Simulation summary

A neutral strontium vacancy (15-fold site) in Sr₄Ca₃Au₂ [C2/m, #12] (27-atom simulation cell) was studied in GGA-PBEsol, where its N(E) within ~0.4 eV of EF equals 0.929 states/eV per atom. Within r²SCAN, Y₂Zr₂BiSb [Cmcm, #63] is found to have a N(E) within ~0.4 eV of EF of 0.903 states/eV per atom and an alloy formation enthalpy from the I4/mmm parent compounds YZrSb and YZrBi of 2.619 meV/atom. Within HSE, PtAl₄Si [P4/mmm, #123] is found to have a N(E) within ~0.4 eV of EF of 0.235 states/eV per atom. Within AM05, Pd8In2Bi [P4/mmm] is found to have a N(E) within ~0.4 eV of EF of 0.449 states/eV per atom. Within optB88-vdW, Hf₄S₄SeTe₃ [P1, #1] (remark: doubtful: the average over energy may be far from the value at the Fermi level itself, and can even change the other way) is found to have a N(E) within ~0.4 eV of EF of 0.192 states/eV per atom. Cr₂GaN [P6₃/mmc, #194] was studied in GGA-PBEsol, where its N(E) within ~0.4 eV of EF equals 0.999 states/eV per atom, its spin polarisation in the vicinity of the Fermi level equals 5.13 % and its maximum spin magnetic moment on a single atom equals 0.259 Bohr magnetons. Experiment gives it an ordered moment of 1.56 μB (for Cr, 6 K, neutron powder diffraction). Within r²SCAN, NbWTi₂O₈ [Cmm2, #35] is found to have a N(E) within ~0.4 eV of EF of 0.400 states/eV per atom. Within r²SCAN+SOC, a barium atom occupying a strontium lattice site (8-fold site) in Sr₅In₃ [Fmmm, #69] (1 of 20 replaced) is found to have a N(E) within ~0.4 eV of EF of 0.977 states/eV per atom. Within GGA-PBEsol, a neutral iron vacancy in ZrFe [Pm-3m, #221] (32-atom simulation cell) is found to have a N(E) within ~0.4 eV of EF of 0.631 states/eV per atom, a spin polarisation in the vicinity of the Fermi level of 3.51 % and a maximum spin magnetic moment on a single atom of 0.271 Bohr magnetons. YPt₄Ge [Pmma, #51] was studied in GGA-PBEsol, where its N(E) within ~0.4 eV of EF equals 0.353 states/eV per atom, its isotropic shear modulus μ (Hill approximation) equals 57.10 GPa, its Young's modulus (Voigt–Reuss–Hill average) equals 155.4 GPa, its Poisson's ratio (Voigt–Reuss–Hill average) equals 0.361, its longitudinal wave speed cL in a polycrystal equals 4.133 km s⁻¹ and its polycrystalline transverse sound velocity equals 1.930 km s⁻¹. A neutral Hf-on-In antisite in MgHf4InN2 [P-6m2] (32-atom cell) was studied in GGA-PBEsol, where its N(E) within ~0.4 eV of EF equals 0.533 states/eV per atom. Within r²SCAN, Ir₄NbSn₇ [Immm, #71] (two solute atoms near each other) is found to have a N(E) within ~0.4 eV of EF of 0.350 states/eV per atom. A gold atom occupying a tin lattice site in Cu₃Sn [P6₃/mmc, #194] (x_Au = 25%) was studied in HSE, where its N(E) within ~0.4 eV of EF equals 0.224 states/eV per atom. A phosphorus atom occupying a sulfur lattice site in Y₈CTe₃S₃ [R-3m, #166] (1 of 6 replaced) was studied in GGA-PBEsol, where its N(E) within ~0.4 eV of EF equals 0.465 states/eV per atom. Within r²SCAN, a neutral Sr vacancy in Sr2Au4GaAl3 [P-4m2] (30-atom cell) is found to have a N(E) within ~0.4 eV of EF of 0.450 states/eV per atom. A neutral tin vacancy (next to 2 S and 4 Se) in Sn₄S₃Se₃Te₂ [Pm, #6] (24-atom simulation cell) was studied in HSE06+D3(BJ), where its N(E) within ~0.4 eV of EF equals 0.058 states/eV per atom.